Experiment gives ZnAl2S4 (Fd-3m) a volume of 17.88 Å³/atom (diffraction). We ran DFT-HSE06 on tetragonal zinc thioaluminate [I-4] and found that its average volume per atom is 21 Å^3/atom. When Ni3PdO8 [R-3m] is calculated with DFT-r2SCAN, the average volume per atom is 11 Å^3/atom. When tetragonal NbNF2 [I4cm] is calculated with DFT-HSE06, the theoretical E_g is 2.2 eV. When orthorhombic Ge6S7 [Cmcm] is calculated with an independent-particle absorption spectrum (r2SCAN+D4, shifted to HSE06's gap), the theoretical offset of the absorption edge above E_g is 0.09 eV, the birefringence at a wavelength of 589 nm is 0.049 and the refractive index n (λ = 589 nm) is 2.60. We ran r2SCAN+U on triclinic ordered K0.5Na0.5NiO2 [P1] and found that its theoretical density is 3.71 g cm⁻³ and its E_hull (compound itself excluded from the hull) is 60 meV/atom. When trigonal Ba12Hf6Zr5TiO36 [P-3m1] is calculated with DFT-r2SCAN, the ε_s is 56. When tetragonal Lu2PSe [P4/mmm] is calculated with r2SCAN+rVV10, from the Fermi surface, the mean free-carrier plasma frequency ω_pl is 5.35 eV. When a (112) slab of olivine-type lithium lutetium silicate is calculated with DFT-r2SCAN, the specific surface energy is 1.3 J m-2. We ran DFT-r2SCAN on tetragonal LiIn2Bi [P4/mmm] and found that its theoretical E_g is 0.0 eV. We ran DFT-r2SCAN on a (001) slab of orthorhombic PtSiS [Pbca] and found that its VBM depth below vacuum is 5.7 eV. Experiment gives SrF2 (Fm-3m) a density of 4.24 g/cm³ (fluorite). When cubic SrF2 [Fm-3m] is calculated with r2SCAN0, the theoretical E_g^dir is 10.31 eV and the theoretical density is 4.35 g cm⁻³. When a (111) slab of tetragonal La3RuN4F [I4/mcm] is calculated with r2SCAN+rVV10, the specific surface energy is 1.2 J m-2. We ran DFT-r2SCAN on rhombohedral molybdenum(VI) dichloride dioxide [R32] and found that its theoretical E_g is 2.6 eV. When Y6Al2C [Fm-3m] is calculated with DFT-r2SCAN, the heat of formation is -0.4 eV per atom. When a (111) slab of cubic MgAl3 [Pm-3m] is calculated with DFT-r2SCAN, the specific surface energy is 0.8 J m-2. We ran DFT-PBEsol on cubic Sc4Ru3Sn [Im-3m] and found that its shear modulus of elasticity is 63 GPa and its modulus of elasticity is 165 GPa. When a (311) slab of cubic LiHf2S4 [Fd-3m] is calculated with r2SCAN+rVV10, the specific surface energy is 0.9 J m-2. We ran the Boltzmann equation for a metal (r2SCAN, scaled by Ziman's formula, with PBEsol's spin-orbit correction) on rhombohedral Pt4AsTe2 [R3m] (spin-orbit: if heavy) and found that its electrical resistivity due to phonon scattering at 77 K in the Ziman approximation, using r2SCAN with any correction for spin-orbit interaction is 5.86 uOhm cm. We ran r2SCAN+rVV10 on a (010) slab of orthorhombic CsLaCuTe3 [Cmcm] and found that its specific surface energy is 0.3 J m-2. When orthorhombic Sr2Te5Cl2 [Cmcm] is calculated with DFT-r2SCAN, the difference in %R between polarizations (λ = 633 nm) is 76 points. When a (010) slab of monoclinic Ga2Nb4O13 [C2/m] is calculated with DFT-r2SCAN, the specific surface energy is 0.9 J m-2. When monoclinic CaVO3 [P21/c] is calculated with r2SCAN+U, the magnetization M is 0.2 Bohr magnetons per atom. When tetragonal NpWO6 [P4/nmm] is calculated with r2SCAN+U (remark: the magnetic order is undecided), the magnetization M is 0.0 Bohr magnetons per atom. We ran r2SCAN+rVV10 on cubic NaLi2P [Fm-3m] and found that its theoretical density is 1.89 g cm⁻³, its E_hull (compound itself excluded from the hull) is 21 meV/atom and its crystal binding energy relative to isolated atoms is 2.64 eV per atom. When Bi5Sb3S12 [R3] is calculated with r2SCAN+rVV10, the bulk elastic modulus is 15 GPa. When monoclinic Zn2ZrMo4N8 [P2/m] is calculated with DFT-r2SCAN, the magnetization M is 0.0 Bohr magnetons per atom. When orthorhombic TaOsAs [Pnma] is calculated with r2SCAN+rVV10, the heat of formation is -0.2 eV per atom. We ran the bands' velocities (r2SCAN, with PBEsol's spin-orbit correction) on PtTe2 [P-3m1] and found that its unscreened free-carrier plasma energy (r2SCAN meta-GGA, any SOC correction included) is 3.39 eV. We ran Boltzmann transport in two models of scattering (r2SCAN's bands fitted to HSE06's, with spin-orbit coupling) on trigonal Pb2GeTeSe2 [P3m1] (temperature: 600, bands: hse06, doping: 19) and found that its two-signed S(600 K) is -22 μV K⁻¹. When Ni2SiO6 [P-31m] is calculated with r2SCAN+U+rVV10, without spin-orbit coupling, over all directions, the electron band mass is 0.59 m0. We ran DFT-r2SCAN on KZnBiSb [I4/mmm] and found that its heat of formation is -0.3 eV per atom. When rhombohedral ordered Zn2Ge0.5Si0.5S2 [R3m] is calculated with DFT-r2SCAN, the shear modulus of elasticity is 40 GPa and the modulus of elasticity is 102 GPa.